First-principles data

GGA-PBEsol run on WSeTe, two-dimensional crystal (remark: doubtful) finished: VBM depth below vacuum = 5.33 eV
GGA-PBE run on PbAs₂Sb₂O₉ (#139), under 2.5 GPa (remark: doubtful) finished: D(E) averaged from about 0.4 eV below to about 0.4 eV above EF = 0.085 states/eV per atom
GGA-PBE run on TiTaSi4 (Amm2) finished: volume per atom = 14.7 Å3/atom
PET-OMAD-S (machine-learned potential) run on InLiO₂ (#141), under uniaxial strain of -2% in the [001] direction finished: strain energy = 1.026 meV/atom, stress along the uniaxial loading direction (positive for tension) = -1.362 GPa
GGA-PBEsol run on Mn₂PBr (#8), under uniaxial strain of +2% in the [100] direction finished: magnetic moment = 0.00 μ_B/atom
GGA-PBE run on VTa₄C₅ (#12), under 6 GPa finished: volume per atom = 10.7 Å3/atom
GGA-PBEsol run on SnIn₂Ag₉ (#10) finished: volume per atom = 17.9 Å3/atom
GGA-PBEsol run on Sc₂YLaO₆ (#123) finished: average electron effective mass = 0.60 m_e
GGA-PBE run on Cr2SeTe (P3m1), on the lattice of Mn2SeTe finished: magnetic moment = 0.00 μ_B/atom
GGA-PBE run on PtTi₃Si₄ (#6) (remark: doubtful: it includes the strain energy of another functional's geometry) finished: formation energy = -0.57 eV per atom
GGA-PBEsol run on InGaNAs (R3m) finished: D(E) averaged from about 0.2 eV below to about 0.2 eV above EF = 0.104 states/eV per atom, isotropic shear modulus μ (Hill approximation) = 38.05 GPa, aggregate Young's modulus Y (VRH) = 100.2 GPa, elastic constant C11 = 152.9 GPa, elastic constant C12 = 66.35 GPa, elastic constant C13 = 50.71 GPa
GGA-PBEsol run on ordered Cd₀.₅Hg₀.₅S (#156), under uniaxial strain of +1% in the [112̄0] direction finished: ⟨ε⊥⟩ = -0.372 %
r²SCAN run on Ti6CN5 (P2/m), +3% uniaxial strain along [010], other dimensions held finished: mean nearest-neighbour (NN) spacing = 2.120 angstrom, shortest bond length from N to its first coordination sphere = 2.117 angstrom, longest N–X distance (X = first-shell neighbor) = 2.186 angstrom
r2SCAN+D4 run on K (#229) finished: volume per atom = 75.4 Å3/atom [lab value: volume 75.62 Å³/atom (diffraction)]
GGA-PBEsol run on GaY₂N₃ (#8) finished: volume per atom = 15.2 Å3/atom
GGA-PBEsol run on NiCs₃Cl₅ (#140) finished: calculated density = 3.529 g/cm3, mean nearest-neighbour (NN) spacing = 2.756 angstrom, unit-cell edge length a = 9.027 angstrom, cell length c = 14.66 angstrom, average nearest-neighbor distance at the 4-coordinate Ni site = 2.209 angstrom [lab value: a = 9.224, c = 14.551 Å (293 K, X-ray diffraction)]
PBE+D3(BJ) run on Al₂GaPAs₂ (#119), biaxial ε∥ = +1%, (001) plane finished: volume per atom = 22.3 Å3/atom
GGA-PBE run on ZrSiO4 (Pmma) finished: volume per atom = 23.4 Å3/atom [lab value: ZrSiO4 (I41/amd): volume 10.90 Å³/atom (diffraction)]
GGA-PBEsol run on Al₄In₂NP₅ (#8), under uniaxial strain of +1.5% in the [100] direction finished: strain energy = 1.665 meV/atom, stress along the uniaxial loading direction (positive for tension) = 1.778 GPa
GGA-PBE run on HfGeO₄ (#115), using the HfSnO₄ cell parameters (remark: without LO-TO splitting) finished: highest Γ-point phonon frequency = 625 1/cm
GGA-PBE run on WVO₅ (#38) finished: formation energy = -2.15 eV per atom
PBE+D3 run on PbAu₂S₃ (#9), under uniaxial strain of +0.5% in the [010] direction finished: average electron effective mass = 0.35 m_e
PET-MAD-S 1.6 (machine-learned potential) run on Ti₈C₅ (#166), biaxial ε∥ = +3%, (0001) plane finished: strain energy = 26.32 meV/atom, average in-plane stress (σxx + σyy)/2 (tensile > 0) = 11.15 GPa
GGA-PBE run on ScLiF₄ (#166) finished: isotropic shear modulus μ (Hill approximation) = 22.76 GPa, aggregate Young's modulus Y (VRH) = 60.95 GPa, elastic constant C11 = 134.1 GPa, elastic constant C12 = 54.42 GPa, elastic constant C13 = 36.10 GPa